{"compound": "HgZn3Se2Te2", "space_group": "P3m1", "system": "-1.5% uniaxial strain along [11-20]", "method": "DFT (PBEsol)", "energy relative to the unstrained cell [meV/atom]": 0.941, "uniaxial stress, positive in tension [GPa]": -0.804}
{"compound": "LiNi₂P₂", "space_group": "No. 69", "method": "PBEsol+DMFT", "largest lasting moment of a d shell in the paramagnet [μB]": 0.064, "largest instantaneous moment of a d shell [μB]": 0.988, "mass enhancement of the quasiparticles": 1.214}
{"compound": "Ca₂KP₂Rb", "space_group": "No. 99", "method": "DFT (PBEsol)", "remark": "without LO-TO splitting", "top optical phonon [cm⁻¹]": 252}
{"compound": "Br₄Cl₂Rb₂Ti", "space_group": "No. 12", "method": "DFT (PBEsol)", "calculated smallest direct gap [eV]": 1.605}
{"compound": "Cd3S2Se", "space_group": "Immm", "method": "vdW-DF3-opt2", "energy of formation [eV per atom]": -0.58}
{"compound": "LiZrPtGa", "space_group": "F-43m", "method": "r²SCAN+D3(BJ)-ATM", "static permittivity": 23.7}
{"compound": "P₂Sc₃Se", "space_group": "No. 71", "method": "DFT (r2SCAN)", "remark": "without LO-TO splitting", "top optical phonon [cm⁻¹]": 334}
{"compound": "AsGaIn₄P₄", "space_group": "No. 119", "method": "DFT (PBEsol)", "elastic constant C13 [GPa]": 52.44, "elastic constant C33 [GPa]": 97.60, "elastic constant C44 [GPa]": 43.55, "Poisson's ratio (Hill average)": 0.286, "Vickers hardness (empirical estimate) [GPa]": 5.060, "longitudinal speed of sound in a polycrystal [km/s]": 4.789}
{"compound": "CsSe₂Y", "space_group": "No. 166", "method": "hybrid DFT (HSE06)", "calculated smallest direct gap [eV]": 3.460}
{"compound": "S₂SeSn₂Te", "space_group": "No. 156", "method": "r²SCAN+rVV10+SOC", "density of states within about 0.2 eV of the Fermi level [states/eV per atom]": 0.197}
{"compound": "CuGaI₄", "space_group": "No. 82", "system": "at a pressure of 2 GPa", "method": "CHGNet 0.3.0+D3(BJ) (machine-learned potential)", "volume [Å³ per atom]": 31.3, "experiment": "CuGaI4 (I-4) at ambient pressure: volume 35.91 Å³/atom (diffraction)"}
{"compound": "B2 AlPt", "method": "PET-OMAD-S (machine-learned potential)", "remark": "without LO-TO splitting", "top optical phonon [cm⁻¹]": 226}
{"compound": "Ga₂GeTe₄", "space_group": "No. 12", "method": "DFT (r2SCAN)", "remark": "doubtful: this method may have relaxed the cell to another structure than the given one", "lowest optical phonon at the zone centre (negative if imaginary) [cm⁻¹]": 28.13}
{"compound": "cubic AsB", "space_group": "No. 216", "method": "DFT (r2SCAN)", "mean electronic relative permittivity": 9.318, "long-wavelength refractive index (mean over directions)": 3.053, "birefringence (extraordinary less ordinary index)": 0.000, "experiment": "refractive index 3.02 (single crystal, at 778 nm, Brewster angle)"}
{"compound": "N₆Ta₄VZr", "space_group": "No. 174", "system": "fixed Ta₄NbVN₆ cell", "method": "PBEsol+DMFT", "largest lasting moment of a d shell in the paramagnet [μB]": 0.000, "largest instantaneous moment of a d shell [μB]": 1.673, "mass enhancement of the quasiparticles": 1.053}
{"compound": "Cu2ZnSiS4", "space_group": "Pc", "system": "+0.75% biaxial strain in the (001) plane", "method": "r²SCAN+D4", "energy relative to the unstrained cell [meV/atom]": 1.011, "mean in-plane stress, positive in tension [GPa]": 1.216}